crystal & space group & system & functional & result & experimental value \\
\hline
Co2O2(SO4)·3H2O & C2/c & - & r²SCAN+rVV10 & ΔE$_f$ -1.20 eV per atom & - \\
triclinic K$_6$Na$_3$Rh$_2$O$_9$ & #2 & - & r2SCAN meta-GGA & volume per atom 16.7 Å3/atom & - \\
CaAlBO4 & I-4 & - & DFT (PBE) & volume per atom 11.4 Å3/atom & CaAlBO4 (Ccc2): volume 12.89 Å³/atom (diffraction) \\
monoclinic Na$_2$Cu$_2$TiS$_4$ & #8 & - & DFT (PBE) & ρ$_{calc}$ 3.08 g/cm^3; ΔE vs. competing phases -30 meV/atom; cohesion energy 3.95 eV per atom & - \\
rhombohedral zinc hexafluorostannate & #148 & compare: mixture & BEEF-vdW & energy of formation ΔE$_f$ at the BEEF-vdW level -2.528 eV per atom; formation energy uncertainty from the BEEF-vdW ensemble 0.218 eV per atom; spread of ΔE = E − E(competing-phase mixture) 7 meV/atom; share of ensemble functionals that energetically favor it over the mixture of competing phases 100 % & - \\
NaTl-type LiCd & Fd-3m & - & r2SCAN meta-GGA & ρ$_{calc}$ 5.34 g/cm^3; ΔE vs. competing phases -16 meV/atom; cohesion energy 1.59 eV per atom; density of states at the Fermi energy 0.31 per eV per atom & - \\
monoclinic stannous sulfate & #5 & - & DFT (PBE) & volume per atom 16.0 Å3/atom & SnSO4 (Pnma): volume 13.87 Å³/atom (diffraction) \\
anhydrite-type sodium perchlorate & - & - & DD-r²SCANH & lowest direct band-to-band transition energy minus band gap in DD-r2SCANH 0.36 eV & - \\
orthorhombic Rb$_4$LiAlO$_4$ & #23 & - & HSE06 hybrid DFT & calculated band gap 4.32 eV & - \\
triclinic LaY$_3$Be$_2$O$_8$ & #2 & - & r2SCAN meta-GGA & volume per atom 11.4 Å3/atom & - \\
tetragonal Sr$_2$HfS$_4$ & #139 & - & r²SCAN+rVV10 & elastic shear modulus 34 GPa; elastic modulus (E) 88 GPa & - \\
tetragonal manganese nickel nitride & #123 & - & r2SCAN meta-GGA & volume per atom 11.8 Å3/atom & Mn3NiN (Pm-3m): volume 11.74 Å³/atom (diffraction) \\
tetragonal KInTe$_2$ & #140 & - & r2SCAN meta-GGA & ε$_∞$ (r2SCAN) 6.87 & - \\
Mg(BF4)Br & P42/mmc & - & r2SCAN meta-GGA & magnetic moment per atom 0.00 μ_B/atom & - \\
monoclinic K$_2$PoO$_3$ & #8 & - & HSE06 hybrid DFT & volume per atom 19.7 Å3/atom & - \\
triclinic NiCrO$_3$ & #2 & - & r²SCAN+U & volume per atom 9.6 Å3/atom & - \\
Ta3VC3 & R3m & - & r2SCAN meta-GGA & ρ$_{calc}$ 12.76 g/cm^3; ΔE vs. competing phases 38 meV/atom; cohesion energy 8.00 eV per atom; density of states at the Fermi energy 0.29 per eV per atom & - \\
orthorhombic TiVCl$_6$ & #34 & - & DFT (PBE) & magnetic moment per atom 0.38 μ_B/atom & - \\
hexagonal Tl$_3$TaO$_4$ & #173 & - & HSE06 hybrid DFT & calculated minimum direct band gap 4.03 eV; ρ$_{calc}$ 6.40 g/cm^3; ΔE vs. competing phases 15 meV/atom & - \\
CaPtB & P213 & - & DFT (PBE) & ρ$_{calc}$ 7.94 g/cm^3; ΔE vs. competing phases 103 meV/atom; cohesion energy 5.17 eV per atom; density of states at the Fermi energy 0.69 per eV per atom & - \\
W3Se2Br12 & C2/m & - & r²SCAN+rVV10 & calculated band gap 0.76 eV & - \\
rhombohedral Sc$_3$CNCl$_2$ & #160 & - & r²SCAN+rVV10 & volume per atom 15.9 Å3/atom & - \\
orthorhombic technetium mononitride & #44 & - & r2SCAN meta-GGA & volume per atom 11.5 Å3/atom & - \\
rhombohedral copper chromium diselenide & #160 & - & r²SCAN+rVV10 & ρ$_{calc}$ 6.03 g/cm^3; ΔE vs. competing phases 42 meV/atom; cohesion energy 3.90 eV per atom & - \\